V₂Ga in No. 63 by PBEsol -> electronic DOS in a window of about ±0.2 eV centered on the Fermi energy 0.765 states/eV per atom
NbAu₂ in No. 191 by MACE-MPA-0 (machine-learned potential) -> incompressibility 194 GPa
V6AlGa in Amm2 by r2SCAN -> optical reflectance for 589 nm light 53.63 %, index of refraction at 589 nm 3.655, imaginary part of the refractive index at 589 nm 3.141, index of refraction at 193 nm 1.568, imaginary part of the refractive index at 193 nm 1.978
Al₂B₃P₄As in No. 160, -3% biaxial strain in the (0001) plane by PBEsol -> energy relative to the unstrained structure 20.82 meV atom⁻¹, mean in-plane stress σ_∥ (positive = tensile) -6.753 GPa
C₄H₄Br₂HgN₂ in No. 15 by LDA -> volume per atom 13.2 Å³ per atom [expt.: volume 14.99 Å³/atom (293 K, diffraction)]
SrLu2HfO6 in R-3, on the lattice of SrLa2HfO6 by HSE06 -> computed band gap E_g 4.83 eV
HfSeH2 in R3m by MACE-MPA-0 (machine-learned potential) (remark: without LO-TO splitting) -> highest phonon wavenumber at q = 0 (without LO–TO splitting) 1226 cm⁻¹
Hf₃ScAs₂ in No. 115 by PET-OMat-S (machine-learned potential) (remark: without LO-TO splitting) -> highest phonon wavenumber at q = 0 (without LO–TO splitting) 313 cm⁻¹
C₆H₈N₂O₃ in No. 15, at 6 GPa by HSE06+D3(BJ) -> computed band gap E_g 4.28 eV
ZrTaV₄ in No. 8 by HSE06 -> electronic DOS in a window of about ±0.4 eV centered on the Fermi energy 1.181 states/eV per atom
Al₂Ga₂S₅Se in No. 5, +1.5% biaxial strain in the (001) plane by r2SCAN -> effective mass of electrons 0.47 m0
WMoSSe₂Te in No. 156 by HSE06 (remark: doubtful: it includes the strain energy of another functional's geometry) -> ΔE_f -0.55 eV atom⁻¹